DFT results

| crystal | symmetry | method | calculated band gap E_g [eV] | expt. |
|---|---|---|---|---|
| LiCoSbO4 | P4_122, tetragonal | r2SCAN+U | 2.3 | - |
| RaBaTh2O6 | Pmn21 | hybrid DFT (HSE06) | 5.3 | - |
| ordered LuTa0.5Nb0.5O4 | P2, monoclinic | DD-r2SCANH with spin-orbit coupling | 6.0 | - |
| SrLaCuCoO5 | Pmm2 | hybrid DFT (HSE06) | 2.6 | - |
| CuAu2TaSe4 | P-42m, tetragonal | hybrid DFT (HSE06) | 1.5 | - |
| KPt2Bi2 | P2_1/m, monoclinic | r2SCAN+rVV10 | 0.0 | - |
| MnGaO2(OH)·H2O | Pc, monoclinic | r2SCAN+U+rVV10 | 2.1 | - |
| CsCd4As3 | R-3m, rhombohedral | hybrid DFT (HSE06) | 0.1 | - |
| Na2Ca2(CO3)3 | Amm2, orthorhombic | hybrid DFT (HSE06) | 6.6 | optical gap 6.05 eV (powder, UV cutoff edge in diffuse reflectance) |
| CaSnS2 | P4/nmm | r2SCAN+rVV10 | 0.5 | - |
| NbCo3B2 | R-3m, rhombohedral | DFT-PBE | 0.0 | - |
| Na2ThS3 | Immm | HSEsol | 3.2 | - |